Formula	Symmetry	Case	Theory	Remark	Result	measured
monoclinic Ba₆SbB₃S₁₂	P2₁/c	-	LAK	-	formation energy per atom -1.65 eV per atom	-
ThO2	Fm-3m	-	vdW-DF3-opt2	-	orientation-averaged shear modulus G 92.3 GPa; orientation-averaged Young's modulus 239 GPa; isotropic transverse contraction ratio 0.297; elastic stiffness coefficient c11 360 GPa; elastic stiffness coefficient c12 115 GPa; elastic stiffness coefficient c13 115 GPa	shear modulus 97.2 GPa (single crystal, 298 K), Young's modulus 250 GPa (298 K, isotropic average from single-crystal elastic constants), Poisson's ratio 0.29 (ceramic, 298 K, extrapolated to zero porosity), C11 367 GPa (cubic, single crystal, 298 K), C12 111.6 GPa (fluorite, single crystal, 300 K, time-domain Brillouin scattering)
LiCrGe2O6	P21/c	-	DFT-LDA	in its own antiferromagnetic order	net spin moment 0.00 μB per atom	-
stibnite Sb2S3	Pnma	-	revPBE+D3	-	K0 40 GPa	bulk modulus 27.2 GPa (300 K, synchrotron powder XRD)
tetragonal cesium superoxide	I4/mmm	-	DFT (PBE)	-	mean atomic volume 24.5 A^3/atom	volume 24.55 Å³/atom (diffraction)
triclinic Ag₆Mo₁₀O₃₃	P1̄	-	r2SCAN+D4	-	formation energy per atom -1.77 eV per atom	-
palladium cobaltate delafossite	-	-	PBE0	-	cell parameter a 2.829 angstrom; c 17.608 angstrom	a = 2.83, c = 17.745 Å (3R delafossite, powder X-ray diffraction)
corundum-type vanadium sesquioxide	-	-	MS2	-	formation energy per atom -2.58 eV per atom	formation enthalpy -1210 kJ/mol (298 K)
orthorhombic CaMn₂O₄	Pbcm	-	r2SCAN+D3	-	mean atomic volume 10.7 A^3/atom	volume 10.82 Å³/atom (20 K, diffraction)
LiMgPO4	Pnma	-	r2SCAN+rVV10	-	calculated bandgap energy 6.47 eV	-
AlV4S8	F-43m	-	revPBE	-	mean atomic volume 18.1 A^3/atom	-
nitinol austenite	-	-	r2SCAN0	-	elastic stiffness coefficient c33 245 GPa; elastic stiffness coefficient c44 130 GPa; elastic stiffness coefficient c66 130 GPa	C44 40 GPa (B2)
monoclinic Mg₇Si₄O₁₄(OH)₂	C2	-	vdW-DF2	-	K0 126 GPa	Mg1.75SiH0.5O4 (alloy, hydrous wadsleyite, Imma): bulk modulus 153 GPa (single crystal, isothermal, K' fixed at 4, high-pressure X-ray diffraction)
Ti₂InC MAX phase	-	-	r2SCANh	without LO-TO splitting	highest Γ-point phonon frequency 643 cm⁻¹	-
Co2VGa	Fm-3m	-	optB88-vdW	-	formation energy per atom -0.29 eV per atom	formation enthalpy -113.6 kJ/mol (powder, 298 K, high-temperature direct synthesis calorimetry)
orthorhombic Ag₂GeS₃	Cmc2₁	on the r2SCAN structure	B3LYP	-	calculated minimum direct band gap 2.04 eV	smallest direct gap 2.13 eV (powder, UV-vis diffuse reflectance)
orthorhombic cobalt gallate	Imma	-	LAK	-	mean atomic volume 10.6 A^3/atom	-
cubic thallium chloride	Pm3̄m	-	revTPSS	-	K0 27 GPa	bulk modulus 23.63 GPa (CsCl type, single crystal, 298 K, adiabatic, ultrasonic pulse)
rock-salt CaTe	Fm-3m	on the r2SCAN+rVV10 structure	B3LYP	-	calculated minimum direct band gap 3.99 eV	-
tetragonal Tl₆SI₄	P4/mnc	-	r2SCAN+D3	-	mean atomic volume 37.1 A^3/atom	volume 36.69 Å³/atom (293 K, diffraction)
tetragonal La₁₀OSe₁₄	I4₁/acd	-	rev-vdW-DF2	-	calculated bandgap energy 1.50 eV	-
rock-salt LaTe	Fm-3m	-	vdW-DF2	-	elastic stiffness coefficient c33 113 GPa; elastic stiffness coefficient c44 8.6 GPa; elastic stiffness coefficient c66 8.6 GPa	-
cubic europium titanate	Pm3̄m	-	r2SCAN+D3	-	elastic stiffness coefficient c33 377 GPa; elastic stiffness coefficient c44 108 GPa; elastic stiffness coefficient c66 108 GPa	C44 116.3 GPa (cubic perovskite, single crystal, 288 K, resonant ultrasound spectroscopy)
monoclinic germanium phosphide	-	-	PBE0	it relaxed far from the starting structure	cell parameter a 17.288 angstrom; b 3.622 angstrom; c 10.068 angstrom; beta 111.26 °	a = 15.14, b = 3.638, c = 9.19 Å (on the paper's own axes)